formula	space group	case	measured	functional	remark	result
Re2Cr2LiF15	P6322	-	-	r2SCAN+U	-	net magnetic moment 0.0 μB per atom
Ca3Fe2B4C4P2	Ccce	-	-	DFT-r2SCAN	-	formation energy -0.6 eV per atom
Sr3VO5	I4/mcm	-	-	r2SCAN+U	-	density 5.12 g/cm³; energy above competing phases 1 meV/atom
SrCrCoPdP3	Pc	-	-	DFT-r2SCAN	-	largest atomic moment 2.44 μB
Mn2SBr2	Cmcm	-	-	r2SCAN+rVV10	-	density 3.88 g/cm³; cohesive energy 3.67 eV/atom
TaGa2O3	P21/m	-	-	DFT-r2SCAN	-	volume 18 Å³ per atom
W2AlLiN4	Pnnm	-	-	DFT-HSE06	-	calculated least direct gap 2.33 eV
MoMn2F7	Cc	(110) surface plane	-	r2SCAN+U	may be polar	surface energy 0.6 J/m²
SrGePN3	Pna21	-	-	r2SCAN+rVV10	-	volume 13 Å³ per atom
GeW2O7	P21	-	-	r2SCAN+U+rVV10	-	formation energy -2.0 eV per atom
delta-InNi	-	-	InNi (P6/mmm): formation enthalpy = -0.245 eV per atom (at 298 K)	DFT-r2SCAN	-	formation energy -0.1 eV per atom
Zr3CO4	Pnma	-	-	r2SCAN+rVV10	-	formation energy -2.9 eV per atom
Fe2CoPt	P4/mmm	-	-	DFT-r2SCAN	-	largest atomic moment 3.36 μB; magnetisation 1.95 T; size of the spin polarisation at Fermi level 49 %; lead of parallel spins over the best other order 21 meV per magnetic atom
TaAl2CaS6	P2/m	-	-	r2SCAN+rVV10	-	volume 21 Å³ per atom
PdMgTe	F-43m	neutral vacant palladium site (Va_{Pd})	-	r2SCAN+rVV10 with the RPA's correction	-	energy of a vacancy of Pd with the RPA's correction 0.44 eV
Co3Si	P63/mmc	-	-	DFT-r2SCAN	-	volume 11 Å³ per atom
Fe3CuO6	Ia-3	-	-	DFT-HSE06	-	formation energy -1.4 eV per atom
BiFe3O6	R-3	-	-	r2SCAN+U+rVV10	-	largest atomic moment 3.97 μB; magnetisation 0.00 T; lead of parallel spins over the best other order -161 meV per magnetic atom
Li8Mn3Si4O15	Cm	-	-	r2SCAN+U	-	formation energy -2.6 eV per atom
Sn3Sr3N4	C2	non-spin-polarized	-	DFT-r2SCAN	-	volume 22 Å³ per atom
Ni3YLa6Ca2N9	C2/m	double counting: fixed, bands: pbesol, kelvin: 600	-	PBEsol+DMFT at 600 K with a fixed double counting, paramagnetic	-	paramagnet's gap by DMFT 0.0 eV; mass enhancement by DMFT 2.75; electronic heat capacity coefficient γ by DMFT, per formula unit 105.1 mJ/(mol K²); paramagnet's largest lasting local moment along one axis by DMFT 0.62 μB; largest instantaneous local moment along one axis by DMFT 1.11 μB
IrThRb2O6	R3	-	-	DFT-r2SCAN	-	formation energy -2.0 eV per atom
AlP3F18	R32	-	-	r2SCAN+rVV10	-	volume 12 Å³ per atom
ordered Ta0.5Nb0.5Os4	P21/m	non-spin-polarized	-	DFT-r2SCAN	-	density 20.04 g/cm³; cohesive energy 7.93 eV/atom; states at Fermi level 0.521 per eV per atom
FrRbKAs	F-43m	-	-	DFT-r2SCAN	-	density 4.53 g/cm³; energy above competing phases 33 meV/atom
NbCuSi	P4/nmm	no spin	-	r2SCAN+rVV10	-	density 7.38 g/cm³; cohesive energy 5.78 eV/atom; states at Fermi level 0.147 per eV per atom
Rh7Mn9Li6O32	R-3m	-	-	r2SCAN+U	the magnetic order is undecided	net magnetic moment 0.5 μB per atom
MnCoIr2	I4/mmm	-	-	DFT-r2SCAN	-	net magnetic moment 0.0 μB per atom
V4C3N	R-3m	-	-	DFT-r2SCAN	-	bulk modulus 322 GPa
Cr2CN	C2/m	-	-	DFT-r2SCAN	-	density 6.08 g/cm³; energy above competing phases 143 meV/atom; cohesive energy 5.13 eV/atom; states at Fermi level 0.65 per eV per atom
Fe3ErN4	P3121	-	-	DFT-r2SCAN	-	formation energy -0.5 eV per atom
Bi2Ti2O7	Fd-3m	-	-	DFT-HSE06	-	formation energy -2.2 eV per atom